Simulation summary

When a (100) film of AgZnVO4 (about 8 Å thick, with S for the outermost O) is calculated with r²SCAN, the valence band maximum below the vacuum level is 6.7 eV.

When Sb substituting for As (site 4 of 4) in GaAl4PAs4 (space group P1) (1 in 12) is calculated with DD-r²SCANH, the calculated widest gap in the density of states around EF is 2.236 eV and the calculated highest occupied to lowest unoccupied eigenvalue gap is 2.236 eV.

We ran GGA-PBEsol on BaS3 (barium trisulfide) (space group Aea2) and found that its calculated bandgap is 1.0 eV. When BaS3 (P-421m) is measured, the band gap is 2.51 eV (nanostructure, diffuse reflectance).

We ran rVV10 on a neutral Se interstitial in Pt2SSe2Te (space group Pm) (24-atom cell) and found that its density of states within about 0.4 eV of the Fermi energy is 0.324 states/eV per atom.

We ran PBEsol+DMFT on the (110) surface of NiAsO4 (space group I41md) (13.2 Å film) and found that its max. long-lived d moment (PM state) is 0.955 Bohr magnetons and its largest instantaneous d-electron local moment is 1.426 Bohr magnetons.

We ran r²SCAN on Ba2 Cu1 Pt1 (space group R3m) and found that its lattice parameter along the a axis is 4.499 Å and its length of lattice vector c is 25.28 Å.

We ran r²SCAN on a neutral Tl-on-I antisite (next to 1 Fr and 5 Tl) in FrTl3I4 (space group Cmmm) (32-atom cell) (remark: doubtful) and found that its maximum site-projected spin moment is 0.541 Bohr magnetons.

When the (110) Al1 Ga1 Sb2 surface (space group I-42d) (4.3 Å film) is calculated with HSE, the mean NN distance is 2.610 Å, the film thickness measured between the outermost atomic centers is 2.752 Å and the minimum distance between any two atoms is 2.605 Å.

When P2 Ru1 Sc6 (space group P-62m) is calculated with r²SCAN, the formation energy per atom is -0.9 eV atom⁻¹.

We ran r²SCAN on the (100) surface of Pd2Au2Bi (space group P4/mbm) (10.8 Å film) and found that its mean NN distance is 2.729 Å, its film thickness measured between the outermost atomic centers is 9.001 Å and its minimum distance between any two atoms is 2.714 Å.

When a neutral O interstitial in Ti9VSi6 (space group P312) (32-atom cell) is calculated with r²SCAN, the largest host-atom relaxation distance is 0.072 Å.

When Al4 As3 Ga1 N2 (space group R3m) is calculated with GGA-PBEsol, the density of states within about 0.2 eV of the Fermi energy is 0.077 states/eV per atom.